Calculated properties

Crystal, Space group, System, measured, Method, Remark, Result
ZrTiS₂Se₂, #156, -, -, PBE+D3(BJ), doubtful, G_Hill 26.85 GPa; E_VRH 65.34 GPa; elastic stiffness constant C11 116.5 GPa; elastic stiffness constant C12 28.56 GPa; elastic stiffness constant C13 11.60 GPa; elastic stiffness constant C33 47.65 GPa
Hf-Ni-Al compound Hf₂Ni₂Al, #127, "(001) biaxial strain, ε = -0.8%", -, PBE, -, a-axis lattice constant 6.928 Å; unit cell dimension c 3.334 Å; density 10.40 g/cc; mean nearest-neighbor separation 2.583 Å; shortest Hf–neighbor distance in the first coordination shell 2.585 Å; first-shell Hf bond distance (max.) 2.672 Å
In₄Te₂SeS, #156, "(0001) biaxial strain, ε = -4.5%", -, PBE0, -, calculated VBM–CBM gap 1.58 eV
TiHfLaKO₆, #25, "(100) biaxial strain, ε = +2.4%", -, PBEsol, -, a-axis lattice constant 3.935 Å; cell parameter along the b axis 16.32 Å; unit cell dimension c 4.129 Å; density 6.267 g/cc; mean nearest-neighbor separation 2.098 Å; shortest O–neighbor distance in the first coordination shell 1.823 Å
clinopyroxene MgGeO₃, -, -, "a = 9.59, b = 8.923, c = 5.155 Å (high clinopyroxene, 40 K, X-ray powder diffraction, on the paper's own axes); MgGeO3 (ilmenite, R-3): density 4.97 g/cm³", PBEsol, -, "a-axis lattice constant 9.620 Å; cell parameter along the b axis 8.949 Å; unit cell dimension c 5.179 Å; density 4.396 g/cc; mean nearest-neighbor separation 1.806 Å; ∠(a, c) of the conventional cell 100.8 degrees"
Pt-Ni-Cu-Al compound PtNiCuAl₃, #156, -, -, PBEsol, -, average DOS within approximately ±0.2 eV of the Fermi level 0.251 states/eV per atom; Drude plasma energy ħω_p averaged over directions 5.979 eV; Drude plasma frequency for light polarized in the basal plane 6.395 eV; Drude plasma energy ħω_p along the c axis 5.044 eV; (ρλ)_avg over directions 12.19 10⁻¹⁶ Ω m²; product of resistivity and electron mean free path in the ab plane 10.80 10⁻¹⁶ Ω m²
ordered WS₁.₂₅Se₀.₇₅, #156, -, -, GFN1-xTB (tight binding), -, atomic volume 17.6 Å³ per atom
ordered Mg₀.₂₅Zn₀.₇₅O, #8, "(100) biaxial strain, ε = +2.4%", -, PBEsol, without LO-TO splitting, maximum zone-center phonon frequency (no LO-TO splitting) 523 1/cm